Crystal; Space group; Case; Method; Result; lab value
WRhCo₂; P4/mmm, No. 123; at the lattice parameters of TaRhCo₂; DFT-PBE; "near-Fermi-level density of states (DOS, window half-width ≈ 0.2 eV) 0.604 states/eV per atom; mean magnitude of the group velocity on the Fermi surface 3.003 10⁵ m/s; near-E_F spin polarization -16.66 %; maximum site-projected spin moment 0.441 μB"; -
rocksalt SrSe; -; -; PET-OMat-S (machine-learned potential); mean atomic volume 31.3 Å^3/atom; volume 30.23 Å³/atom (diffraction)
rock-salt HfC; Fm-3m; -; DFT-PBE; "ν_H 0.195; polycrystalline longitudinal sound velocity 6.216 km/s; aggregate shear-wave velocity V_S 3.828 km/s; elastic Debye temperature θ_D 541.2 K"; Poisson's ratio 0.17 (298 K, approximate value), Debye temperature 549 K (calorimetric, per gram-atom basis, average or preferred value, low-temperature heat capacity)
SrCdGe; P6̄m2, No. 187; -; PET-OMat-S (machine-learned potential); formation energy from the elements -0.42 eV atom⁻¹; -